Simulation summary

| crystal | space group | case | method | remark | result | experimental value |
|---|---|---|---|---|---|---|
| Sn2Ge2SSe3 | Pm | - | rev-vdW-DF2 | - | formation enthalpy -0.4 eV atom⁻¹ | - |
| WO2 | - | (100)-oriented film, thickness of about 10 Å, with substitution of the outermost O by S | vdW-DF-cx | - | work function 4.6 eV | - |
| VHfTe4 | P2/m | isolated sheet, 2-layer stack | PBE+D3(BJ) | - | work function 4.8 eV | - |
| Cu3Au | P-6m2 | - | PBE | - | bulk modulus B0 139 GPa | Cu3Au (Pm-3m): bulk modulus 152 GPa |
| (110)-oriented Al2YN3 surface | Cmc21 | 15.0-Å-thick slab | PBE | - | VBM depth below vacuum 3.7 eV | - |
| (10-10)-oriented InSc2N3 surface | P-3m1 | 5.6-Å-thick slab | PBE | - | VBM depth below vacuum 4.0 eV | - |
| Sc2AsPO8 | I-4m2 | - | SevenNet-0+D3(BJ) (machine-learned potential) | - | bulk modulus B0 155 GPa | - |
| Nb3ZrC4 | R-3m | W_Zr center, 1 of 4 replaced | PET-OMAD-S (machine-learned potential) | - | ΔE_sub 2.3 eV | - |
| (010)-oriented Y2InSc2N5 surface | Immm | 4.7-Å-thick slab | PBEsol | - | E_vac − E_CBM 2.6 eV | - |
| SnGeSi2O8 | Imm2 | - | rigid-ion Morse (force field) | doubtful: the cell and its end members may not have kept one structure | mixing enthalpy with respect to I41md GeSiO4 and I41md SnSiO4 14.52 meV atom⁻¹ | - |
| Al2SeS | P63mc | isolated sheet, 2-layer stack | optB88-vdW | - | computed minimum direct energy gap 2.601 eV | - |
| (0001)-oriented Ag2Li surface | P-3m1 | 20.6-Å-thick slab | PBEsol | - | surface energy 0.9 J/m2 | - |